First-principles data

At the SevenNet-l3i5 (machine-learned potential) level, Ca3 Cu2 O5 [Immm, No. 71] shows a volume per atom of 12.5 Å³/atom. At the DFT (PBEsol) level, BaPdSb2 [Cmcm] shows a volume per atom of 27.4 Å³/atom. As measured, Ge1 Te1 U1 (I4/mmm) has a volume of 24.73 Å³/atom (diffraction). At the DFT (LDA) level, Ge1 Te1 U1 [I4/mmm, No. 139] shows a volume per atom of 22.7 Å³/atom. According to hybrid DFT (HSE06), Ni2 Pd1 Pt1 Si4 Zr4 [Pm, No. 6] has a volume per atom of 17.4 Å³/atom. At the PET-OMat-S (machine-learned potential) level, CrCo4Ga3 [P4/mmm] shows a volume per atom of 11.9 Å³/atom. At the SOGGA level, N3 Ta2 Ti2 [I4/mmm, No. 139] shows a volume per atom of 11.0 Å³/atom. At the DFT (PBEsol) level, Br6 Cs1 I1 [P-1, No. 2] (starting from the P1 structure) shows a volume per atom of 39.1 Å³/atom. Experiment gives C2H12B2N2 (P21/c) at ambient pressure a volume of 7.55 Å³/atom (100 K, diffraction). At the DFT (LDA) level, C2H12B2N2 [P21/c, No. 14] (2 GPa) shows a volume per atom of 6.0 Å³/atom. According to DFT (LDA), Al5 S4 Si1 [I4/m, No. 87] (8 GPa) has a volume per atom of 15.3 Å³/atom. According to PET-OMat-S (machine-learned potential), Rh3 Y2 Zr2 [R-3m, No. 166] ((0001) biaxial strain, ε = -1%) has a volume per atom of 21.3 Å³/atom. At the PET-OMat-S (machine-learned potential) level, Cd1 Pb1 Sn1 Te3 [Imm2, No. 44] shows a volume per atom of 32.5 Å³/atom. According to SevenNet-0 (machine-learned potential), Si3 Sn4 [R3m, No. 160] has a volume per atom of 28.7 Å³/atom.